1. M-type hexaferrite SrFe12O19: revPBE volume 11.1 Å³/atom; vs measured: volume = 10.81 Å³/atom (293 K, diffraction)
2. AgBiP2S6 (P-1, #2): r2SCAN+D4 volume 22.1 Å³/atom; vs measured: volume = 21.67 Å³/atom (293 K, diffraction)